| Compound | Space group | System | Method | Volume [Å³ per atom] | measured |
|---|---|---|---|---|---|
| gallium aluminum arsenide (Ga$_{3}$Al$_{2}$As$_{5}$) | I$\bar{4}$m2, no. 119 | +1.5% axial strain in the [100] direction | DFT-PBEsol | 23 | - |
| cubic Hf3N4 | I-43d | - | rMS-RPBEl | 11 | volume 10.75 Å³/atom (diffraction) |
| palladium nickel antimonide (PdNiSb$_{4}$) | P4/mmm, no. 123 | - | DFT-PBEsol | 22 | - |
| Nb-V-Mo compound NbVMo$_{4}$ | P2$_{1}$/m, no. 11 | under biaxial strain of +2.4% in the (001) plane | PET-OMAD-S (machine-learned potential) | 16 | - |
| Sr2As2O2Se3 | C2/m | - | DFT-r2SCAN | 22 | - |
| copper magnesium chloride (Cu$_{2}$MgCl$_{4}$) | Fmm2, no. 42 | - | GFN1-xTB (tight binding) | 23 | - |
| niobium titanium germanide (Nb$_{3}$Ti$_{4}$Ge$_{4}$) | Immm, no. 71 | - | DFT-r2SCAN | 17 | - |
| C$_{28}$H$_{20}$N$_{2}$O$_{2}$S$_{2}$ | P2$_{1}$/c, no. 14 | - | PET-MAD-S 1.6+D3(BJ) (machine-learned potential) | 10 | volume 10.08 Å³/atom (123 K, diffraction) |